Q: What does GGA-PBE give for cubic Co2RuSi (Fm-3m) (with the lattice vectors of Co2FeSi)?
A: The computed band gap is 0.00 eV.

Q: What does GGA-PBE give for cubic NaYZr2O6 (Fm-3m)?
A: The lowest optical phonon at the zone centre (negative if imaginary) is -300.0 cm⁻¹.

Q: What does r²SCAN give for Ta2RuFe (P4/mmm) (on the lattice of V2RuFe)?
A: The magnetic moment is 0.33 μB/atom.

Task: estimate the GGA-PBEsol result for monoclinic Pd2CoNiO4 (P2/m) (-1.5% uniaxial deformation along [001]).
Answer: lattice constant a 4.922 Å, lattice constant b 2.845 Å, lattice constant c 6.032 Å, density 8.006 g/cm³, mean distance to the nearest neighbour 1.908 Å and shortest distance from Pd to its first shell of neighbours 1.964 Å

Task: estimate the PBE+rVV10L result for alpha-SnO (remark: without LO-TO splitting).
Answer: highest zone-center phonon 444 cm-1

Q: What does PET-OMAD-S (machine-learned potential) give for Ba2ZrTiO6 (P4/mmm) (-0.8% uniaxial strain along [001])?
A: The energy relative to the unstrained cell is 0.730 meV/atom and the uniaxial stress, positive in tension is -2.161 GPa.

Q: What does rev-vdW-DF2 give for hexagonal HS (P6_3mc)?
A: The computed band gap is 0.00 eV.

Experimentally, GaSe (R3m) has a band gap of 2.0 eV.
Task: estimate the HSE06@PBE result for 3R-GaSe.
Answer: computed smallest direct gap 1.396 eV

Task: estimate the r2SCAN+rVV10 result for TiCoCu (Imma).
Answer: density of states within about 0.2 eV of the Fermi level 0.870 states/eV per atom

Task: estimate the MACE-MPA-0+D3(BJ) (machine-learned potential) result for Na2ZnPbO4 (C2221) (remark: without LO-TO splitting).
Answer: highest zone-center phonon 586 cm-1

Experimentally, ZnTe (F-43m) has a shear modulus of 23.4 GPa, a Young's modulus of 61.1 GPa, a Poisson's ratio of 0.3 (isotropic average of measured elastic constants) and a longitudinal speed of sound of 3.8 km/s (298 K).
Q: What does GGA-PBEsol give for rock-salt ZnTe (Fm-3m)?
A: The density of states within about 0.4 eV of the Fermi level is 0.419 states/eV per atom, the shear modulus (Hill average) is 23.02 GPa, the Young's modulus (Hill average) is 61.74 GPa, the energy relative to the wurtzite structure is 233.7 meV/atom, the Poisson's ratio (Hill average) is 0.341 and the longitudinal speed of sound in a polycrystal is 3.673 km/s.

Q: What does DFT-LDA give for a free-standing 2D crystal of HfSSe (isotropic in-plane strain of +0.75%) (remark: without LO-TO splitting)?
A: The highest zone-center phonon is 309 cm-1.

Q: What does GGA-PBEsol give for monoclinic Hf4ZnSn (C2/m) ((001)-plane biaxial strain: -1.5%)?
A: The density of states within about 0.2 eV of the Fermi level is 0.475 states/eV per atom, the energy relative to the unstrained cell is 4.238 meV/atom and the mean in-plane stress, positive in tension is -2.069 GPa.

Task: estimate the PET-OMat-S (machine-learned potential) result for trigonal BeZn3Te4 (P3m1) (shear strain of +5.4% between the [1-100] and [0001] directions).
Answer: energy relative to the unstrained cell 5.156 meV/atom and shear stress 1.117 GPa

Task: estimate the GGA-PBE result for HfWMo2N4 (P2/m) (at 6 GPa).
Answer: lattice constant a 4.963 Å, lattice constant b 2.902 Å, lattice constant c 5.754 Å, density 12.23 g/cm³, mean distance to the nearest neighbour 2.186 Å and shortest distance from N to its first shell of neighbours 2.169 Å

Q: What does PET-OMat-S (machine-learned potential) give for tetragonal W2Mo2GeSi7 (P4mm) ((001)-plane biaxial strain: +1.2%)?
A: The volume is 14.1 Å³/atom.

Task: estimate the DFT-LDA result for FeI2 (P-3m1).
Answer: magnetic moment 0.00 μB/atom

Task: estimate the GGA-PBE result for monoclinic WAs2 (C2/m).
Answer: volume 17.3 Å³/atom

Task: estimate the GFN1-xTB (tight binding) result for trigonal GaAl2PAs2 (P3m1) ((0001)-plane biaxial strain: -1%).
Answer: energy relative to the unstrained cell 1.914 meV/atom and mean in-plane stress, positive in tension -1.425 GPa

Task: estimate the PET-MAD-S 1.6 (machine-learned potential) result for ZrTa4C5 (R-3m) (+1.6% uniaxial strain along [0001]).
Answer: volume 11.5 Å³/atom

Task: estimate the GFN1-xTB (tight binding) result for orthorhombic Al7PAs6 (Imm2) (biaxially strained by +1% in the (001) plane, cell otherwise fixed).
Answer: energy relative to the unstrained cell 1.906 meV/atom and mean in-plane stress, positive in tension 1.380 GPa

Task: estimate the PET-OMAD-S (machine-learned potential) result for trigonal In2GaSe3 (P-3m1).
Answer: shear modulus (Hill average) 19.76 GPa, Young's modulus (Hill average) 52.24 GPa, elastic constant C11 78.03 GPa, elastic constant C12 37.78 GPa, elastic constant C13 36.82 GPa and elastic constant C33 63.48 GPa

Q: What does PET-MAD-S 1.6 (machine-learned potential) give for trigonal NbMoN2 (P-3m1) ((0001)-plane biaxial strain: +2%)?
A: The energy relative to the unstrained cell is 12.93 meV/atom and the mean in-plane stress, positive in tension is 9.662 GPa.

Q: What does revTPSS give for tetragonal WSe3 (P4/nmm) (remark: doubtful)?
A: The density of states within about 0.2 eV of the Fermi level is 0.300 states/eV per atom.